formula  symmetry  case  measured  theory  remark  result
SnGe5N8  I-4  -  -  PET-MAD-S 1.6 (machine-learned potential)  -  lowest optical phonon frequency at Γ (imaginary shown as negative) 116.7 cm^-1
Ba2ZrTiO6  Fm-3m  +1.6% biaxial strain in the (110) plane, other dimensions held  -  rigid-ion Morse (force field)  -  ΔE vs. the undeformed cell 8.395 meV per atom; average in-plane stress (σxx + σyy)/2 (tensile > 0) 5.896 GPa
orthorhombic WMoO6  Pmma  +3.6% shear strain between [100] and [001]  -  HSE06@PBE  -  calculated lowest direct bandgap 1.768 eV
NbW2MoS8  Pmm2  +3% biaxial strain in the (010) plane  -  r2SCAN+D3(BJ)  -  electronic DOS in a window of about ±0.4 eV centered on the Fermi energy 0.210 states/eV per atom; ΔE vs. the undeformed cell 27.09 meV per atom; average in-plane stress (σxx + σyy)/2 (tensile > 0) 7.823 GPa
rhombohedral CoAl  R-3m  -  -  DFT-LDA  -  net magnetization 0.0 Bohr magnetons per atom
hexagonal CaTiN2  P-6m2  on the lattice of SrTiN2  -  DFT-LDA  doubtful  electronic DOS in a window of about ±0.2 eV centered on the Fermi energy 0.071 states/eV per atom
orthorhombic In3GaAsSb3  Pmm2  +1.6% uniaxial strain along [010]  -  PET-OMat-S (machine-learned potential)  -  average volume per atom 33 Å^3/atom
hexagonal HfZrNi6  P-6m2  -0.5% biaxial strain in the (10-10) plane  -  PET-OMat-S (machine-learned potential)  -  average volume per atom 13 Å^3/atom
orthorhombic HgZnO2  Cmmm  -  -  GGA-PBE  -  longest Zn bond length in the first coordination shell 2.017 Å
Pb2SSe  -  two-dimensional crystal, +2% biaxial strain in its plane  -  vdW-DF-cx  -  calculated band gap Eg 1.4 eV
hexagonal GaP  -  +2.4% uniaxial strain along [11-20]  GaP (P63mc): band gap = 2.19 eV (nanostructure, film, 10 K, photoluminescence excitation)  GGA-PBEsol  -  calculated lowest direct bandgap 1.046 eV
tetragonal Au2Al5  I4/mmm  at 8 GPa  -  TPSS  -  electronic DOS in a window of about ±0.2 eV centered on the Fermi energy 0.322 states/eV per atom
triclinic CaFe2As2O8  P1  -  -  PBE+U  -  heat of formation -2.0 eV atom⁻¹
orthorhombic SiTe2  Ibam  -  SiTe2 (phase not stated): density = 4.39 g/cm³  PBE+D3(BJ)  -  mass density 4.907 g cm⁻³; mean nearest-neighbour distance 2.540 Å; cell parameter a 6.581 Å; lattice parameter b 9.175 Å; lattice constant c 6.351 Å; average Te-site bond length (2 nearest neighbors) 2.540 Å
monoclinic In2Ga4P5As  Cm  -3.6% uniaxial strain along [100]  -  PBE+D3(BJ)  -  calculated lowest direct bandgap 0.761 eV
ZnTiIr2  Fm-3m  -0.8% biaxial strain in the (111) plane  -  GGA-PBE  -  cell parameter a 6.106 Å; mass density 14.52 g cm⁻³; mean nearest-neighbour distance 2.636 Å; d_min(Ti–first shell) 2.636 Å; longest Ti bond length in the first coordination shell 2.669 Å; out-of-plane strain ε⊥ for the (111) orientation 0.568 %
tetragonal MgTiO3  P4mm  -  MgTiO3 (R-3): density = 3.91 g/cm³ (298 K)  r²SCAN  -  cell parameter a 3.692 Å; lattice constant c 4.549 Å; mass density 3.219 g cm⁻³; mean nearest-neighbour distance 1.874 Å
Sn2SeS3  -  two-dimensional crystal, +1.5% biaxial strain in its plane  -  PET-OMat-S (machine-learned potential)  -  ΔE vs. the undeformed cell 4.333 meV per atom; average in-plane stress (tensile positive) 1.113 N/m
β-Sn  -  -  volume = 27.06 Å³/atom (298 K, diffraction)  GFN1-xTB (tight binding)  -  average volume per atom 22 Å^3/atom
hexagonal Sn3Ge3N8  P-6  -  -  DFT-LDA  -  calculated band gap Eg 0.7 eV
tetragonal Na4BaS2Br2  P4/mmm  -  -  GGA-PBEsol  -  mass density 2.688 g cm⁻³; mean nearest-neighbour distance 2.812 Å; cell parameter a 4.938 Å; lattice constant c 11.48 Å; mean first-shell distance at the Br site 3.230 Å
rhombohedral InAu3O2  R-3m  -  -  SevenNet-0 (machine-learned potential)  doubtful: it relaxed to a cell whose proportions differ from the given one's by over 8%; without LO-TO splitting  ω_max(Γ) 477 cm^-1
monoclinic GeSiN2O  P21  +1.5% biaxial strain in the (100) plane  -  GGA-PBE  -  longest Si bond length in the first coordination shell 1.751 Å; out-of-plane strain ε⊥ for the (100) orientation -0.853 %
orthorhombic HfWO5  Pmn21  -1% uniaxial strain along [100]  -  RPBE  -  average volume per atom 15 Å^3/atom